Computed values

optB86b-vdW gives caesium tin iodide (#160) (remark: doubtful: the k-mesh, or the interpolation on it, may be too coarse) an electron effective mass m* of 0.30 mₑ.
AFQMC gives AGS (#115) a cohesion energy of 3.580 eV per atom.
AM05 predicts that B1 cadmium(II) telluride has an atomic volume of 27.3 Å^3/atom. Measurements on CdTe (F-43m) find a volume of 34.01 Å³/atom (diffraction).
MS-B86bl gives ErKO2 (#166) a largest local spin magnetic moment μ_spin of 2.861 Bohr magnetons.